Computed values

Q: What does MACE-MPA-0 (machine-learned potential) give for GeSiO4 [P321] (P321 order with 62% unlike pairs)?
A: The formation energy per atom is -2.37 eV/atom.

Task: estimate the r²SCAN result for hexagonal NaLi2CuS2 [P-6m2] (remark: doubtful: it includes the strain energy of another functional's geometry).
Answer: formation energy per atom -0.87 eV/atom

Task: estimate the LDA result for monoclinic LaVS4 [P2/m] (remark: doubtful: it includes the strain energy of another functional's geometry).
Answer: formation energy per atom -1.30 eV/atom

Q: What does r²SCAN give for monoclinic ordered Mg2Ge0.5Si0.5O4 [C2/m] (remark: doubtful: it includes the strain energy of another functional's geometry)?
A: The formation energy per atom is -2.76 eV/atom.

Q: What does LDA give for cubic ordered Al0.25In0.75As [P-43m] (remark: doubtful: it includes the strain energy of another functional's geometry)?
A: The formation energy per atom is -0.24 eV/atom.

Task: estimate the PBE result for orthorhombic Mn2SbBi [Amm2].
Answer: formation energy per atom 0.18 eV/atom

Q: What does PET-OMAD-S (machine-learned potential) give for monoclinic Sn3GeSi3 [Cm]?
A: The formation energy per atom is 0.10 eV/atom.

Q: What does r²SCAN give for cubic Mg3GaAs [Pm-3m]?
A: The formation energy per atom is 0.03 eV/atom.

Q: What does r²SCAN give for rhombohedral MgB2TiO6 [R-3] (remark: doubtful: it includes the strain energy of another functional's geometry)?
A: The formation energy per atom is -2.95 eV/atom.

Task: estimate the MS2 result for rhombohedral PtCu3 [R-3m] (remark: doubtful: it includes the strain energy of another functional's geometry).
Answer: formation energy per atom -0.06 eV/atom
Experiment gives PtCu3 (Pm-3m) a formation enthalpy of -43.19 kJ/mol, or -0.1119 eV/atom (powder, direct synthesis calorimetry).

Q: What does PBEsol give for tetragonal Na2TiWO6 [P4/mmm]?
A: The formation energy per atom is -2.42 eV/atom.

Task: estimate the PBE result for W5Re12Mn12 [R3m].
Answer: formation energy per atom 0.08 eV/atom

Task: estimate the SevenNet-0 (machine-learned potential) result for trigonal W3NbS4Se4 [P3m1] (remark: doubtful: it includes the strain energy of another functional's geometry).
Answer: formation energy per atom -0.76 eV/atom

Task: estimate the PBE result for In4PAs3 [Cmmm].
Answer: formation energy per atom -0.03 eV/atom

Task: estimate the r²SCAN result for orthorhombic RuFe [Cmmm] (remark: doubtful: it includes the strain energy of another functional's geometry).
Answer: formation energy per atom 0.16 eV/atom

Task: estimate the LDA result for CuBr [P63/mmc] (remark: doubtful: it includes the strain energy of another functional's geometry).
Answer: formation energy per atom -0.38 eV/atom
In the lab, CuBr (sphalerite, F-43m) shows a formation enthalpy of -104.6 kJ/mol.

Q: What does MS2 give for monoclinic W2MoS5Se [Cm] (remark: doubtful: it includes the strain energy of another functional's geometry)?
A: The formation energy per atom is -0.80 eV/atom.

Q: What does PBE give for Cs3HBr2 [P-6m2]?
A: The formation energy per atom is -1.26 eV/atom.

Q: What does PBEsol+D3(BJ) give for rhombohedral BaCdC2O6 [R-3m]?
A: The formation energy per atom is -1.88 eV/atom.

Task: estimate the PBE result for alpha-Ta5Si3.
Answer: formation energy per atom -0.61 eV/atom
Measurements on Ta5Si3 (I4/mcm) find a formation enthalpy of -76 kcal/mol (298 K).

Task: estimate the PBE result for FeNi5 [P-3m1].
Answer: formation energy per atom -0.01 eV/atom

Q: What does PBEsol give for tetragonal MgVPCl [P4/mmm] (remark: doubtful: it includes the strain energy of another functional's geometry)?
A: The formation energy per atom is -0.46 eV/atom.

Q: What does PET-OMat-S (machine-learned potential) give for InGaN2 [P3m1] (P3m1 order with 38% unlike pairs)?
A: The formation energy per atom is -0.17 eV/atom.

Q: What does PBE give for hexagonal SrCo9P5 [P6_3/mmc]?
A: The formation energy per atom is -0.64 eV/atom.

Q: What does rSCAN give for trigonal ordered InSe0.25S0.75 [P3m1] (remark: doubtful: it includes the strain energy of another functional's geometry)?
A: The formation energy per atom is -0.70 eV/atom.

Q: What does PBEsol give for AuCu3-type ThSn3 [Pm-3m]?
A: The formation energy per atom is -0.52 eV/atom.

Task: estimate the rVV10 result for trigonal Mo2TiS5Se [P3m1] (remark: doubtful: it includes the strain energy of another functional's geometry).
Answer: formation energy per atom -0.97 eV/atom

Task: estimate the PET-MAD-S 1.6 (machine-learned potential) result for tetragonal K2CuBiF6 [P4/mmm].
Answer: formation energy per atom -2.39 eV/atom

Task: estimate the LDA result for InBPAs [R3m].
Answer: formation energy per atom 0.13 eV/atom

Task: estimate the MACE-MPA-0 (machine-learned potential) result for orthorhombic Co2Pt3PdSi3 [Amm2] (remark: doubtful: it relaxed to a cell whose proportions differ from the given one's by over 8%).
Answer: formation energy per atom -0.46 eV/atom

Task: estimate the SevenNet-0 (machine-learned potential) result for tetragonal Ni2V2N [P4/mmm].
Answer: formation energy per atom -0.42 eV/atom

Q: What does WC give for orthorhombic ordered Cd0.5Zn0.5O [Pmc2_1]?
A: The formation energy per atom is -1.37 eV/atom.